Computed values

MgCd3Cu2O6 in P3m1 by SevenNet-l3i5 (machine-learned potential) (remark: without LO-TO splitting) => highest-frequency Γ mode without LO–TO splitting 508 cm⁻¹
WV₃As₄ in No. 164 by PET-MAD-S 1.6 (machine-learned potential) => volume per atom 15.2 Å^3/atom
Ag₂HfMoF₁₂ in No. 65, uniaxial strain ∥ [010]: +1% by rev-vdW-DF2 => volume per atom 15.8 Å^3/atom
BC8 elemental silicon, at p = 3 GPa by WC => volume per atom 17.5 Å^3/atom; vs measured: Si (Ia-3) at ambient pressure: volume 18.26 Å³/atom (diffraction)
LaPd₂In in No. 194, at p = 8 GPa by r2SCAN meta-GGA (remark: doubtful: the average over energy may be far from the value at the Fermi level itself, and can even change the other way) => near-Fermi-level density of states (DOS, window half-width ≈ 0.2 eV) 0.485 states/eV per atom
ordered Mg₀.₇₅Hg₀.₂₅S₀.₂₅Te₀.₇₅ in No. 25, uniaxial strain ∥ [100]: +1% by vdW-DF2 => average electron effective mass 0.16 mₑ
ordered SnS₁.₅Se₀.₅ in No. 8 by DFT-LDA (remark: doubtful) => average electron effective mass 0.34 mₑ
ZrMn2 in Fd-3m, on the lattice of ZrZn2 by LDA (VWN) => magnetic moment 0.65 Bohr magnetons per atom
InGaPAs in R3m by WC => formation enthalpy -0.27 eV atom⁻¹
V₂InC in No. 194, uniaxial strain ∥ [11̄00]: +1.5% by DFT (PBE) => volume per atom 13.6 Å^3/atom
anatase TiO2 in I41/amd, -1% biaxial strain in the (100) plane by SevenNet-l3i5 (machine-learned potential) => wavenumber of the lowest-lying optical phonon at the Brillouin zone centre (negative if imaginary) 91.30 cm⁻¹
Ga₃P₂As in No. 8, Cm ordered phase by r2SCAN meta-GGA (remark: doubtful: it includes the strain energy of another functional's geometry) => configurational energy (Imm2 ordering taken as zero) 1.652 meV/atom
ordered GeS₀.₂₅Se₀.₅Te₀.₂₅ in No. 6, +2% axial strain along [100] at fixed cross-section by rev-vdW-DF2 => total energy per atom referenced to zero strain 0.906 meV/atom, axial stress under uniaxial loading (tensile positive) 0.682 GPa
ordered Ge₀.₁₂₅Si₀.₈₇₅ in No. 146, (0001) biaxial strain, ε = +2.4% by DFT (PBEsol) => volume per atom 18.9 Å^3/atom
NaCa₂Co₃O₆ in No. 69 by r2SCAN meta-GGA => calculated E_g sampled on the k-grid (possibly larger than the full-zone gap, set to 0 when less than 0.1 eV) 0.72 eV
α-cristobalite silicon dioxide in No. 92 by DFT (PBEsol) (remark: without LO-TO splitting) => highest-frequency Γ mode without LO–TO splitting 1184 cm⁻¹; vs measured: highest zone-centre phonon 1196 cm⁻¹ (powder, infrared spectroscopy)